Simulation summary

DFT (r2SCAN) gives Zr3Co4Ge4 (Immm) (-1.6% biaxial strain in the (001) plane) a cell parameter a of 3.768 Å, a lattice parameter b of 6.481 Å, a cell parameter along the c axis of 13.02 Å, a crystal density of 8.357 g/cm³, a nearest-neighbor distance averaged over all atoms of 2.462 Å and a shortest bond length from Ge to its first coordination sphere of 2.344 Å.
DFT (r2SCAN) gives tetragonal CaPdAl<sub>6</sub> (P4/mmm) ((001) biaxial strain, ε = -0.8%) a cell parameter a of 4.201 Å, a cell parameter along the c axis of 8.683 Å, a crystal density of 3.342 g/cm³, a nearest-neighbor distance averaged over all atoms of 2.637 Å, a shortest bond length from Pd to its first coordination sphere of 2.553 Å and a longest Pd–neighbour distance in the first coordination sphere of 2.553 Å.
hybrid DFT (HSE06) predicts that delafossite LuAgO<sub>2</sub> has a cell parameter a of 3.427 Å, a cell parameter along the c axis of 18.66 Å, a crystal density of 8.261 g/cm³, a nearest-neighbor distance averaged over all atoms of 2.109 Å and an average bond length from Ag to its 2 closest atoms of 2.066 Å. When LuAgO2 (R-3m) is measured, a = 3.409, c = 18.588 Å (powder XRD).
DFT (r2SCAN) gives tetragonal Rb<sub>2</sub>CdF<sub>2</sub>Cl<sub>2</sub> (I4/mmm) (at 1.5 GPa) a cell parameter a of 4.531 Å, a cell parameter along the c axis of 15.48 Å, a crystal density of 4.099 g/cm³, a nearest-neighbor distance averaged over all atoms of 2.554 Å, a shortest bond length from Cd to its first coordination sphere of 2.265 Å and a longest Cd–neighbour distance in the first coordination sphere of 2.550 Å.
DFT-PBEsol gives monoclinic NaAgF<sub>2</sub> (P2<sub>1</sub>/m) a cell parameter a of 4.631 Å, a lattice parameter b of 3.269 Å, a cell parameter along the c axis of 7.056 Å, a crystal density of 5.278 g/cm³, a nearest-neighbor distance averaged over all atoms of 2.291 Å and a β (conventional cell) of 95.89 °.
DFT (r2SCAN) gives tetragonal iron hemiboride (I4/mcm) a cell parameter a of 5.088 Å, a cell parameter along the c axis of 4.237 Å, a crystal density of 7.417 g/cm³, a nearest-neighbor distance averaged over all atoms of 2.153 Å and an average bond length from Fe to its 15 closest atoms of 2.503 Å. Experimentally, Fe2B (I4/mcm) has a = 5.109, c = 4.249 Å (tetragonal I4/mcm, 0 K) and a density of 7.32 g/cm³ (tetragonal).
DFT (r2SCAN) gives hexagonal HfPdIn (P6<sub>3</sub>/mmc) a cell parameter a of 4.705 Å, a cell parameter along the c axis of 5.867 Å, a crystal density of 11.80 g/cm³ and a nearest-neighbor distance averaged over all atoms of 2.789 Å.
DFT (r2SCAN) predicts that cubic HfAuAl (F-43m) has a cell parameter a of 6.237 Å, a crystal density of 11.02 g/cm³, a nearest-neighbor distance averaged over all atoms of 2.701 Å and a minimum distance from Au to any other atom of 2.701 Å.
DFT (r2SCAN) predicts that tetragonal Si<sub>5</sub>C<sub>3</sub> (I-42m) has a cell parameter a of 4.646 Å, a cell parameter along the c axis of 9.208 Å, a crystal density of 2.948 g/cm³, a nearest-neighbor distance averaged over all atoms of 1.964 Å, a shortest bond length from C to its first coordination sphere of 1.914 Å and a longest C–neighbour distance in the first coordination sphere of 1.962 Å.
DFT (r2SCAN) predicts that rhombohedral CuSc<sub>2</sub>O (R3m) ((0001) biaxial strain, ε = +1.5%) has a cell parameter a of 3.215 Å, a cell parameter along the c axis of 19.88 Å, a crystal density of 4.745 g/cm³, a nearest-neighbor distance averaged over all atoms of 2.376 Å, a shortest bond length from Sc to its first coordination sphere of 2.237 Å and a longest Sc–neighbour distance in the first coordination sphere of 2.323 Å.
DFT (r2SCAN) predicts that orthorhombic ordered Hg<sub>0.25</sub>Mg<sub>0.75</sub>Te (Amm2) (-2% [001] uniaxial strain) has a cell parameter a of 4.643 Å, a lattice parameter b of 9.256 Å, a cell parameter along the c axis of 12.68 Å, a crystal density of 4.779 g/cm³, a nearest-neighbor distance averaged over all atoms of 2.799 Å and a shortest bond length from Hg to its first coordination sphere of 2.842 Å.
hybrid DFT (HSE06) gives monoclinic Ba<sub>2</sub>SrPbPt<sub>2</sub>O<sub>6</sub> (Cm) ((010) biaxial strain, ε = +1.6%) a cell parameter a of 13.88 Å, a lattice parameter b of 3.979 Å, a cell parameter along the c axis of 7.674 Å, a crystal density of 8.612 g/cm³, a nearest-neighbor distance averaged over all atoms of 2.207 Å and a shortest bond length from O to its first coordination sphere of 2.009 Å.
rVV10 predicts that monoclinic InSbSeTe<sub>2</sub> (C2/m) (+1% [010] uniaxial strain) has a cell parameter a of 19.88 Å, a lattice parameter b of 4.305 Å, a cell parameter along the c axis of 7.433 Å, a crystal density of 6.000 g/cm³, a nearest-neighbor distance averaged over all atoms of 2.908 Å and a shortest bond length from Se to its first coordination sphere of 2.854 Å.
DFT (r2SCAN) predicts that PdCu4Sb (F-43m) has a cell parameter a of 6.917 Å, a crystal density of 9.683 g/cm³ and a nearest-neighbor distance averaged over all atoms of 2.579 Å.
DFT (r2SCAN) gives MgZnSSe (Pmm2) a cell parameter a of 3.983 Å, a lattice parameter b of 4.017 Å, a cell parameter along the c axis of 5.684 Å, a crystal density of 3.665 g/cm³ and a nearest-neighbor distance averaged over all atoms of 2.413 Å.
rVV10 gives SmYO2Br2 (Imma) (+1% biaxial strain in the (001) plane) a cell parameter a of 5.590 Å, a lattice parameter b of 5.618 Å, a cell parameter along the c axis of 15.88 Å, a crystal density of 5.741 g/cm³, a nearest-neighbor distance averaged over all atoms of 2.586 Å and a shortest bond length from Sm to its first coordination sphere of 2.331 Å.